Q: What does LAK give for PbCdSSe (R3m) (+3% biaxial strain in the (0001) plane)?
A: The calculated energy band gap is 1.45 eV.

Q: What does DFT (PBEsol) give for Ti4CN (I-4m2)?
A: The average DOS within approximately ±0.2 eV of the Fermi level is 0.524 states/eV per atom.

In the lab, Bi2O2Se (I4/mmm) shows a volume of 18.49 Å³/atom (diffraction).
Q: What does PW91 give for Bi2O2Se (I4/mmm)?
A: The V/N is 19.0 Å3/atom.

Q: What does PET-OMat-S (machine-learned potential) give for Ta3V3N4 (P4mm, no. 99)?
A: The V/N is 11.1 Å3/atom.

Q: What does DFT (PBEsol) give for LiAgF2 (C2/m, no. 12)?
A: The formation energy per atom is -1.95 eV/atom.

Q: What does DFT (PBEsol) give for Ge2SiN4 (Cc)?
A: The K_0 is 216 GPa.

Task: estimate the rev-vdW-DF2 result for MoReTe4 (P-6m2, no. 187).
Answer: V/N 25.5 Å3/atom

Q: What does PBE+D3(BJ) give for TaSSe (P-3m1, no. 164) (ordering with P-3m1 symmetry, 10% of pairs unlike) (remark: doubtful)?
A: The average DOS within approximately ±0.4 eV of the Fermi level is 0.639 states/eV per atom.

Task: estimate the DFT (PBE) result for Pb2SeTe (P4/mmm, no. 123) ([110] axis strained by +1.5%, remaining dimensions unchanged).
Answer: average nearest-neighbour interatomic distance 3.204 Å, shortest bond length from Se to its first coordination sphere 3.204 Å and first-shell Se bond distance (max.) 3.253 Å

Q: What does DFT (r2SCAN) give for HfZr2TiO8 (I-42m, no. 121) (-1.5% [100] uniaxial strain)?
A: The calculated min. direct gap is 4.022 eV.

Task: estimate the PET-OMat-S (machine-learned potential) result for Pt3TeO6 (R3).
Answer: lowest zone-centre optic mode frequency (negative when imaginary) -42.50 1/cm

Q: What does GLLB-SC give for InGaAl2Se6 (Pm)?
A: The electron effective mass is 0.31 m₀.

Q: What does hybrid DFT (HSE06) give for a freestanding sheet of CoPd5I2?
A: The maximum local spin moment is 2.611 μB.

Q: What does PBEsol0 give for CaCdAsBr (P-6m2) (on the lattice of CaCdAsCl)?
A: The calculated energy band gap is 1.39 eV.

Task: estimate the HSEsol result for rhombohedral BiAlO3 (R3c, no. 161) ([0001] axis strained by +2.4%, remaining dimensions unchanged).
Answer: calculated energy band gap 4.16 eV

Q: What does DFT (PBEsol) give for TlGaBi2 (P-4m2) (on the lattice of InGaBi2) (remark: doubtful)?
A: The average DOS within approximately ±0.2 eV of the Fermi level is 0.289 states/eV per atom.

Task: estimate the PET-OMAD-S (machine-learned potential) result for Ba2BiTaO6 (I4/m, no. 87) (+1.2% [001] uniaxial strain).
Answer: strain energy 1.454 meV per atom and uniaxial normal stress (compression negative) 2.462 GPa

Q: What does DFT (PBEsol) give for LaMnZn2 (P4/mmm, no. 123) (antiferromagnetic order between adjacent (100) planes)?
A: The magnetic moment is 0.00 μ_B/atom.

Task: estimate the PET-OMAD-S (machine-learned potential) result for ScBN2 (P3m1, no. 156).
Answer: V/N 10.0 Å3/atom

Q: What does vdW-DF2 give for Ni7Ge2Si2 (P3m1, no. 156)?
A: The average DOS within approximately ±0.4 eV of the Fermi level is 0.486 states/eV per atom.

Q: What does DFT (r2SCAN) give for AlNO4 (P3_121, no. 152)?
A: The V/N is 9.8 Å3/atom.

Task: estimate the PET-OMat-S (machine-learned potential) result for HgZn4S5 (R3m).
Answer: V/N 21.4 Å3/atom

In the lab, unstrained BaZrO3 (Pm-3m) shows a volume of 14.73 Å³/atom (diffraction).
Q: What does vdW-DF-cx give for cubic BaZrO3 (Pm-3m) (-0.8% uniaxial strain along [110])?
A: The V/N is 14.7 Å3/atom.

Q: What does DFT (PBEsol) give for MoRu2Pt2Al4 (P3m1)?
A: The calculated energy band gap is 0.00 eV.

Q: What does WC give for MnFe7 (Cmmm, no. 65) (biaxial ε_∥ = +1%, (010) plane)?
A: The calculated energy band gap is 0.00 eV.

Task: estimate the DFT (PBE) result for GeSiO4 (Cmmm, no. 65) (+1% [010] uniaxial strain).
Answer: lattice parameter a 6.134 Å, lattice parameter b 6.264 Å, c-axis length 2.793 Å, D_calc 5.097 g/cm³, average nearest-neighbour interatomic distance 1.825 Å and shortest bond length from Si to its first coordination sphere 1.810 Å

Q: What does DFT (PBE) give for fergusonite LuTaO4 (C2/c, no. 15) (biaxial ε_∥ = -1%, (010) plane)?
A: The strain energy is 3.068 meV per atom and the average in-plane normal stress (+ tensile, − compressive) is -3.886 GPa.

Task: estimate the DFT (PBEsol) result for ZnHgSeTe (R3m, no. 160) (biaxial ε_∥ = -1.5%, (10-10) plane).
Answer: c-axis length 21.02 Å, D_calc 7.016 g/cm³, average nearest-neighbour interatomic distance 2.576 Å, shortest bond length from Zn to its first coordination sphere 2.540 Å, first-shell Zn bond distance (max.) 2.608 Å and strain component in the direction normal to (10-10) 1.659 %

Task: estimate the EAM (force field) result for Co2PtPd (P4/mmm, no. 123).
Answer: K_0 210 GPa

In experiments on unstrained SiC (3C, F-43m), the band gap is 2.3 eV (indirect).
Task: estimate the DFT-LDA result for 3C-SiC (+2.4% [001] uniaxial strain).
Answer: calculated energy band gap 1.15 eV

Task: estimate the DFT (r2SCAN) result for TaWNi6 (P-6m2, no. 187).
Answer: V/N 11.8 Å3/atom

Task: estimate the PET-MAD-S 1.6+D3(BJ) (machine-learned potential) result for HgGeSe2 (Pmn2_1, no. 31) (biaxial ε_∥ = -2.4%, (001) plane) (remark: doubtful: it relaxed to a cell whose proportions differ from the given one's by over 8%).
Answer: V/N 23.8 Å3/atom